r2SCAN predicts that monoclinic CuMgV2O7 in #9 has a ρ of 3.40 g/cc, a decomposition energy (negative if stable) of 7 meV atom⁻¹ and a crystal binding energy relative to isolated atoms of 5.49 eV per atom. derived from a search for surface states (r2SCAN) predicts that SrAlSiN3 in P21 (remark: may differ on a face or cut of like energy) has a semi-local surface gap normalised to the bulk value, Eg,surf/Eg,bulk of 69 %. r2SCAN predicts that the (001) surface of CdZn4Se5 in I-4m2 has a surface energy of 0.55 J m⁻². r2SCAN gives trigonal Mg2Al2Te2S3 in #164 a total magnetic moment per atom of 0.00 μB per atom. r2SCAN+rVV10 predicts that monoclinic Sc3SiS2 in #12 has a cell volume per atom of 18.6 Å³ per atom. r2SCAN gives monoclinic K3BN2 in #14 a cell volume per atom of 19.4 Å³ per atom. Measurements on NbSbO4 (Pna21) find a volume of 13.47 Å³/atom (diffraction). r2SCAN gives orthorhombic NbSbO4 in #60 a cell volume per atom of 13.9 Å³ per atom. HSE06 predicts that orthorhombic CdZn2S3 in #20 has a calculated band gap of 2.82 eV. r2SCAN predicts that monoclinic Nb4BeC2(101) in #12 (remark: on (101), next to Nb) has a r²SCAN barrier height ΔE‡ for dissociating adsorbed NH3 of 0.54 eV, a DFT-r2SCAN transition-state energy for bond cleavage in NH3 of -0.515 eV and a r2SCAN dissociative adsorption energy of NH3 (adjacent fragments) of -3.39 eV. r2SCAN gives monoclinic La2Al7 in #12 a cell volume per atom of 21.3 Å³ per atom. Measurements on LaCrO3 (Pnma) find a density of 6.74 g/cm³ (perovskite). r2SCAN gives orthorhombic lanthanum orthochromite in #62 a ρ of 6.76 g/cc, a decomposition energy (negative if stable) of -128 meV atom⁻¹ and a crystal binding energy relative to isolated atoms of 6.37 eV per atom. r2SCAN predicts that tetragonal LaCuIn5 in #123 has a modulus of rigidity of 22 GPa and a modulus of elasticity in tension of 59 GPa. r2SCAN, against HSE06's band edges predicts that a N interstitial defect (N_{i}) in tetragonal Zr3TiO8 in #121 has a donor transition level below the conduction band minimum of 3.05 eV, an acceptor CTL w.r.t. VBM of 2.37 eV and a deepest defect level measured from the nearest band edge of 2.37 eV. r2SCANh predicts that monoclinic Bi24Ga7BO48 in #8 has a calculated band gap of 3.52 eV. r2SCAN+U gives triclinic trivanadium pentoxide in #2 a modulus of rigidity of 92 GPa and a modulus of elasticity in tension of 241 GPa. r2SCAN predicts that tetragonal Mg8IrPd40Sb7 in #139 has a cell volume per atom of 16.8 Å³ per atom. r2SCANh gives tetragonal SrBe8Cd7Si16As32 in #82 a calculated SOC-corrected band gap of 1.74 eV, a ρ of 4.57 g/cc and a decomposition energy (negative if stable) of 83 meV atom⁻¹. r2SCANh predicts that monoclinic Ag24AsP7Se32 in #8 has a total magnetic moment per atom of 0.00 μB per atom. r2SCAN predicts that tetragonal Ti4Ni4Si7(411) in #139 (NM calculation) has a workfunction of 4.72 eV. r2SCAN predicts that orthorhombic AgMoO2(AsO4) in #62 has a ρ of 5.26 g/cc, a decomposition energy (negative if stable) of 5 meV atom⁻¹ and a crystal binding energy relative to isolated atoms of 4.62 eV per atom. r2SCAN gives tetragonal TiTa4N5 in #87 a cell volume per atom of 10.4 Å³ per atom. r2SCAN gives orthorhombic Y4CN in #74 an elongation of the equilibrium crystal shape of 1.03, a particle flatness (Wulff model) of 1.062, an area-weighted mean surface energy from the Wulff construction of 1.02 J m⁻² and a 5 nm particle formation energy of -0.627 eV per atom. r2SCAN gives the (001) surface of tetragonal calcium chromate(VI) in #88 (NM calculation) a surface energy of 0.48 J m⁻². r2SCAN+U gives Ca7Ce8Re8CdH48 in F-43m (remark: the magnetic order is undecided) a maximum local magnetic moment of 0.96 Bohr magnetons, a μ0M of 0.12 T and a FM stabilisation energy against the most favourable competing order of 0.0 meV per magnetic atom. r2SCAN+rVV10 gives tetragonal MgZn4Te5 in #119 a total magnetic moment per atom of 0.00 μB per atom. r2SCAN predicts that Ag2HgGeSe2S2 in Pc has a B0 of 52 GPa. the Wannier-Mott model (on r2SCAN's masses and permittivity) predicts that orthorhombic Cd3TeS2 in #43 (remark: by the Wannier-Mott model) has a calculated exciton binding energy included in the optical gap of 0.03 eV. r2SCAN gives the (111) surface of Ti2NbZn in Fm-3m a workfunction of 3.87 eV. r2SCAN gives a dilute Sb impurity in bcc elemental tantalum an enthalpy of solution of Sb substituting for Ta of -0.46 eV, a solution energy of Sb on the Ta site at saturation of 0.67 eV and a relaxation volume of Sb on the Ta site of 2.4 Å³. the study of adsorption in HSE06+D4 (starting from r2SCAN's structures) predicts that monoclinic NbV3O8(110) in #8 has an E_ads of OH (HSE06+D4) of -0.73 eV. r2SCAN predicts that monoclinic TiNb2C3 in #12 has a fluorine adsorption energy calculated with the r²SCAN functional of -1.115 eV. r2SCAN gives Y3SnSe2 in C2/c a modulus of rigidity of 44 GPa and a modulus of elasticity in tension of 109 GPa.